Calculated properties

Bi2In2Se5 (space group P-3m1, No. 164) by HSE06 hybrid DFT => theoretical VBM–CBM gap 0.75 eV
SbAs3Te6 (space group P21/m, No. 11) by HSE06 with spin-orbit coupling => theoretical VBM–CBM gap 0.54 eV
tetragonal double perovskite Sr2GaSbO6 by HSE06 hybrid DFT => theoretical VBM–CBM gap 3.32 eV; vs lab value: band gap 3.83 eV (B-site ordered tetragonal double perovskite, powder, 300 K, diffuse reflectance)
La3BeAlS7 (space group P63) by HSE06 hybrid DFT => theoretical VBM–CBM gap 3.85 eV
Cs8K8Pb15AuCl48 (space group P1) by HSE06 hybrid DFT => theoretical VBM–CBM gap 1.23 eV
orthorhombic lanthanum dititanate (space group Cmc21, No. 36) by DD-r2SCANH with spin-orbit coupling => theoretical VBM–CBM gap 5.00 eV; vs lab value: La2Ti2O7 (monoclinic perovskite, P21): band gap 3.8 eV
HgCd2O3 (space group R-3m) by r2SCANh => theoretical VBM–CBM gap 1.20 eV
MnRhBe2 (space group Fm-3m, No. 225) by r2SCAN meta-GGA => theoretical VBM–CBM gap 0.00 eV
lithium metaarsenate (LiAsO3) (space group R3c, No. 161) by DD-r2SCANH with spin-orbit coupling => theoretical VBM–CBM gap 4.14 eV
ZrTiInN (space group P-3m1, No. 164) by HSE06 hybrid DFT => theoretical VBM–CBM gap 0.00 eV
wurtzite magnesium telluride by HSE06 hybrid DFT => theoretical VBM–CBM gap 3.36 eV; vs lab value: band gap 3.49 eV (β, wurtzite, direct)
YAB (yttrium aluminium borate) (space group R32, No. 155) by DD-RSH-CAM with spin-orbit coupling => theoretical VBM–CBM gap 9.64 eV; vs lab value: optical gap 7.29 eV (vacuum-ultraviolet transmission cutoff)
ThHfZr2N4 (space group R3m) by r2SCAN meta-GGA => theoretical VBM–CBM gap 0.00 eV
Cs3ScSe3 (space group P21/c, No. 14) by HSE06 hybrid DFT => theoretical VBM–CBM gap 3.22 eV
pyrochlore cadmium pyrotantalate by G0W0 with spin-orbit coupling => theoretical VBM–CBM gap 3.79 eV; vs lab value: band gap 3.35 eV
InAl2As3 (space group Cc, No. 9) by HSE06 hybrid DFT => theoretical VBM–CBM gap 2.06 eV